First-principles data

formula & space group & case & experiment & theory & remark & result \\
\hline
monoclinic B3AlP3Sb & Cm & - & - & SevenNet-l3i5 (machine-learned potential) & - & bulk elastic modulus 118 GPa \\
rhombohedral Ti2Ni2GeSi & R3m & - & - & WC & - & calculated E_g 0.73 eV \\
monoclinic niobium diphosphide (NbP2) & C2/m & +3.6% axial strain along [010] at fixed cross-section & - & PET-OMat-S (machine-learned potential) & - & ΔE vs. the undeformed cell 13.65 meV/atom; longitudinal stress in uniaxial tension (+) or compression (−) 6.975 GPa \\
Al4BN5 & R3m & - & - & GGA-PBEsol & - & hole effective mass (harmonic mean over directions) 0.757 m_0 \\
AuGeAs2 & C2/m & at 20 GPa & - & r²SCAN+SOC & doubtful & average Fermi velocity 10.00 10⁵ m/s \\
SrPtSb2 & Cmmm & - & - & optB88-vdW & doubtful & average Fermi velocity 4.712 10⁵ m/s \\
tetragonal Hf2ZrNi4Sb4 & I-42m & - & - & N12 & - & calculated E_g 0.51 eV \\
cubic K3VSe4 & I-43m & - & - & DD-r²SCANH & - & calculated E_g 2.77 eV \\
tetragonal Ba2OTe & P4/nmm & +4.5% [001]/[100] shear strain & unstrained Ba2OTe (P4/nmm): band gap 2.93 eV (single crystal, optical absorption edge) & M11-L & - & calculated smallest valence-to-conduction band gap at the same k-point 2.237 eV \\
orthorhombic Si2Ge3C & Imm2 & +0.75% [010]/[100] shear strain & - & HSE & doubtful & calculated E_g 0.26 eV \\
rhombohedral V2GeO & R3m & - & - & r²SCAN & - & crystallographic density D_x 6.979 g/cc; ⟨d_NN⟩ 2.237 angstrom; a-axis length 2.719 angstrom; c lattice constant 21.23 angstrom; avg. NN distance at the V site (3 neighbors) 2.099 angstrom \\
trigonal YLiSe2 & P-3m1 & - & - & PET-OMat-S+D3(BJ) (machine-learned potential) & without LO-TO splitting & top zone-centre optical mode 354 cm^-1 \\